compound	symmetry	case	theory	remark	result	experimental value
8H-SiC	P63mc	-	DFT (PBEsol)	-	directionally averaged hole effective mass (harmonic mean) 0.619 m_0	SiC (α, P63mc): hole mass = 1 m_e (weighted average)
NiGe₂	C2/m, No. 12	+3% uniaxial strain along [100], other dimensions held	DFT (PBEsol)	-	density of states within about 0.2 eV of the Fermi energy 0.365 states/eV per atom; strain energy Es 7.669 meV/atom; axial stress under uniaxial loading (tensile positive) 5.395 GPa	-
MgScSi6	P4/mmm	-	PET-OMat-S (machine-learned potential)	-	cell volume per atom 15.6 Å³/atom	-
MnFe₆Ge₆	Immm, No. 71	-	PBEsol+DMFT	-	largest long-lived d-shell local moment in the paramagnetic state 3.641 Bohr magnetons; max. instantaneous d moment 3.766 Bohr magnetons	-
SnSe	I4/m, No. 87	+0.8% biaxial strain in the (001) plane	DFT (r2SCAN)	-	cell volume per atom 34.6 Å³/atom	unstrained SnSe (Fm-3m): volume = 27.27 Å³/atom (diffraction)
Li₂PbGeS₃Se	Cc, No. 9	-	WC	doubtful: it includes the strain energy of another functional's geometry	formation energy from the elements -0.89 eV atom⁻¹	-
Ta₂Co₃Al	P4/mmm, No. 123	-	TM	-	cell volume per atom 12.9 Å³/atom	-
CoPd₂Ni₂	I4mm, No. 107	-	PET-OMat-S (machine-learned potential)	without LO-TO splitting	top zone-centre optical mode 253 cm-1	-
monoclinic Cu2SiS3	Cc	+3% biaxial strain in the (001) plane	PET-OMat-S+D3(BJ) (machine-learned potential)	-	cell volume per atom 17.7 Å³/atom	-
SrPtAu₄	P-6m2, No. 187	-	hybrid DFT (HSE06)	-	density of states within about 0.2 eV of the Fermi energy 0.185 states/eV per atom	-
NiCu₄Al₂	I4mm, No. 107	-	EAM (force field)	doubtful: it relaxed to a cell whose proportions differ from the given one's by over 8%	cell volume per atom 13.4 Å³/atom	-
Al3Se2S	Immm	-	PET-MAD-S 1.6 (machine-learned potential)	-	cell volume per atom 18.7 Å³/atom	-
Ge₂SnTe₄	C2/m, No. 12	-2.4% biaxial strain in the (001) plane, other dimensions held	MS-B86bl	-	calculated energy gap 0.00 eV	-
PtZr₃S₆Se₂	R-3m, No. 166	-0.8% uniaxial strain along [0001]	DFT (PBEsol)	-	strain energy Es 0.337 meV/atom; axial stress under uniaxial loading (tensile positive) -0.551 GPa	-
BaAu₂Si	P6₃/mmc, No. 194	-	TM	doubtful: it includes the strain energy of another functional's geometry	formation energy from the elements -0.38 eV atom⁻¹	-
NiIr₇	I4/mmm, No. 139	-	GFN1-xTB (tight binding)	-	GH 74.70 GPa; Young's modulus (Voigt–Reuss–Hill average) 197.7 GPa; elastic tensor component C11 290.3 GPa; elastic tensor component C12 139.3 GPa; elastic tensor component C13 138.7 GPa; elastic tensor component C33 265.9 GPa	-